DFT results

formula & symmetry & case & measured & functional & remark & result \\
\hline
CuS & P42/mmc & +1% biaxial strain in the (001) plane & - & GGA-PBEsol & doubtful & ε⊥ (normal to the (001) plane) -0.772 % \\
HfZrSiGe & Pmmm & - & - & GGA-PBE & - & V/N 18.7 Å^3/atom \\
Al3P2As & Imm2 & - & - & DFT-LDA & doubtful & effective mass of electrons 0.31 m₀ \\
delta′-Al3Li & Pm-3m & +6.75% shear strain between [001] and [110] & - & GGA-PBE & without LO-TO splitting & maximum zone-center phonon frequency (no LO-TO splitting) 404 1/cm \\
B20 nickel monosilicide & - & - & NiSi (Pnma): volume = 12.09 Å³/atom (diffraction) & MACE-MPA-0 (machine-learned potential) & - & V/N 11.2 Å^3/atom \\
Al3NPAs & P3m1 & - & - & r²SCAN & - & lattice parameter along the a axis 3.696 Å; c-axis lattice parameter 17.78 Å; crystal density 3.171 g cm⁻³; average distance from each atom to its closest neighbor 2.150 Å \\
SnTi2Pb3O9 & P4mm & -1% biaxial strain in the (100) plane & - & GGA-PBEsol & - & V/N 12.7 Å^3/atom \\
Bi2TeSe & P3m1 & +0.5% uniaxial strain along [11-20] & - & revTPSS & - & theoretical energy band gap 0.00 eV \\